DFT results

In the lab, unstrained FeSi (P213) shows a smallest direct gap of 0.08 eV (single crystal, 4.2 K, infrared reflectivity and THz spectroscopy). Within M06-SX, epsilon-FeSi in P213 (-1.5% uniaxial strain along [110]) (remark: doubtful: the k-points may have missed a band edge, or a crossing of bands) is found to have a calculated min. direct gap of 2.130 eV.

MgSbTe2Br in C2/m (fixed MgSbTe2I cell) was studied in DFT-HSE06, where its calculated min. direct gap equals 1.822 eV.

Within r²SCAN+D3(BJ), CSe2 in R-3c (at p = 1 GPa) is found to have a calculated min. direct gap of 2.218 eV.

Al2PAs in R3m (-1.6% biaxial strain in the (10-10) plane) was studied in DSH, where its calculated min. direct gap equals 3.020 eV.

Nb2MoO8 in Cmm2 (at 2.5 GPa) was studied in DFT-PBEsol, where its calculated min. direct gap equals 1.718 eV.

Within DFT-HSE06, LiBaOH in P4/nmm is found to have a calculated min. direct gap of 3.369 eV.

Within r²SCAN0, InAl3P4 in Amm2 (+2% biaxial strain parallel to (100), zero out-of-plane strain) is found to have a calculated min. direct gap of 2.992 eV.

Within TPSS, Sr3MoO6 in C2/m is found to have a calculated min. direct gap of 2.598 eV.

Measurements on MgSiAs2 (I-42d) find an optical gap of 1.83 eV (at an unstated temperature). chalcopyrite MgSiAs2 was studied in optB86b-vdW, where its calculated min. direct gap equals 1.203 eV.

Cu2HgTiS4 in I-42m was studied in DFT-PBEsol, where its calculated min. direct gap equals 0.443 eV.

C20H14S2 in P2_1/c (at p = 2 GPa) was studied in GLLB-SC, where its calculated min. direct gap equals 1.637 eV.

BaAlGeH in P3m1 ([0001] axis strained by +1.5%, remaining dimensions unchanged) was studied in HSE06@PBE, where its calculated min. direct gap equals 1.636 eV.

Experiment gives unstrained Se (P3221) a smallest direct gap of 1.95 eV (at an unstated temperature). trigonal Se in P3_121 (sheared by +0.75% between the [0001] and [1-100] axes) was studied in HSE06+D3, where its calculated min. direct gap equals 2.408 eV, its elastic strain energy equals 0.064 meV/atom and its shear stress σs equals 0.116 GPa.

AlGa4NP4 in P1 (-0.8% (001) biaxial strain) was studied in AK13, where its calculated min. direct gap equals 2.607 eV.

BaLuAgS3 in Cmcm (+1% biaxial strain in the (001) plane, other dimensions held) was studied in DFT-HSE06, where its calculated min. direct gap equals 2.821 eV.

Within WC, GaAlAsSb in Pmc2_1 is found to have a calculated min. direct gap of 0.161 eV.

Within mTASK, PNO in Cc is found to have a calculated min. direct gap of 7.456 eV.

Experimentally, ZnInGaO4 (R-3m) has a band gap of 3.27 eV (powder, optical gap). Within evGW0@r²SCAN, ZnInGaO4 in Imma is found to have a calculated min. direct gap of 3.588 eV.

Zn4Sn3SiP8 in C2 was studied in DFT-PBEsol, where its calculated min. direct gap equals 1.154 eV.

PbCdSnTe3 in P3m1 (+1.2% (0001) biaxial strain) was studied in DFT-HSE06, where its calculated min. direct gap equals 0.908 eV.

In experiments on unstrained ZnTiO3 (R-3), the band gap is 3.1 eV. LiNbO3-type ZnTiO3 ([0001] axis strained by +3.6%, remaining dimensions unchanged) was studied in DFT-PBEsol, where its calculated min. direct gap equals 2.973 eV.

C7H7NO2S4 in P2_1/c (at p = 1 GPa) was studied in HSE06+D3, where its calculated min. direct gap equals 2.195 eV.

Within HSE06+D3(BJ), Sn2PtS4Se2 in C2/m is found to have a calculated min. direct gap of 1.914 eV.

Within DFT (LDA), SnGeSeTe in R3m (+1% [0001] uniaxial strain) (remark: doubtful: the k-points may have missed a band edge, or a crossing of bands) is found to have a calculated min. direct gap of 0.351 eV.

Within DFT-HSE06, La4H11F in Cm is found to have a calculated min. direct gap of 3.094 eV.

In the lab, unstrained CdS (phase not stated) shows a hole mass of 0.8 m_e (weighted average). In the lab, unstrained CdS (wurtzite, P63mc) shows a band gap of 2.41 eV (direct). Within HISS+SOC, CdS in P3m1 (fixed HgS cell) is found to have a calculated min. direct gap of 2.516 eV and a reciprocal of the direction-averaged inverse hole effective mass of 0.464 mₑ.

Cs2K3AuO2Te in P-4m2 was studied in DFT-r2SCAN, where its calculated min. direct gap equals 1.611 eV.

C12H12N2S2 in P-1 (at p = 3 GPa) was studied in HSE06+D3, where its calculated min. direct gap equals 3.404 eV and its reciprocal of the direction-averaged inverse hole effective mass equals 1.501 mₑ.

Within AM05+SOC, Cs4Pb2Cl4IBr3 in Amm2 is found to have a calculated min. direct gap of 1.791 eV.

Zr4Rh4Sb3As in P-43m was studied in AM05, where its calculated min. direct gap equals 1.286 eV.

Cd2Sn4Se5Te in P3m1 (on the lattice of Pb2Sn4Se5Te) was studied in DFT-r2SCAN, where its calculated min. direct gap equals 0.650 eV.

IrSbP in P21/c (+0.8% biaxial strain in the (001) plane) was studied in DD-RSH-CAM, where its calculated min. direct gap equals 1.324 eV.